YAgTe2 (space group P-42_1m, #113) by r2SCAN+rVV10 -> modulus of elasticity in shear 23 GPa, tensile modulus 59 GPa
YbLiO2 (space group I4_1/amd, #141) by the Hubbard-I limit (on PBEsol, with multiplets scaled to measurement) -> valence-band-to-4f charge-transfer energy 4.3 eV, lanthanide valence in the Hubbard-I approximation 3
ScRbTe2 (space group R-3m, #166) by PBE -> atomic volume 34.6 Å3/atom
Fe2Sr3O5 (space group Immm, #71) by HSE06+D3 -> atomic volume 14.0 Å3/atom
Cr2CCl2 (space group P-3m1, #164) by r2SCAN+rVV10 -> formation energy -0.88 eV per atom
AlMnOs2 (space group Fm-3m, #225) by r2SCAN -> largest atomic magnetic moment 2.73 μB, saturation magnetisation μ_0M_s 0.00 T, absolute value of the spin polarization at EF 0.0 %, ferromagnetic stabilization energy relative to the lowest competing magnetic order -41.6 meV per magnetic atom
Tl2MnSnTe4 (space group I-42m) by PBE -> density 6.75 g/cc, energy above the lowest-energy combination of other phases 34 meV atom⁻¹, cohesive energy (E_coh) 2.82 eV per atom
AgAuI4 (space group P21/c) by optB86b-vdW -> atomic volume 33.1 Å3/atom
AlPt4Y (space group Pmma, #51) by r2SCAN -> density 14.16 g/cc, energy above the lowest-energy combination of other phases 23 meV atom⁻¹, cohesive energy (E_coh) 6.16 eV per atom, N(EF) 0.28 per eV per atom
Pr2Si (space group R-3m) by r2SCAN (remark: 4f levels left out) -> computed bandgap energy 0.00 eV
PtTl2F6 (space group P-3m1, #164) by r2SCAN -> atomic volume 16.3 Å3/atom
PdCo3F12 (space group P-1, #2) by r2SCAN+U -> atomic volume 12.1 Å3/atom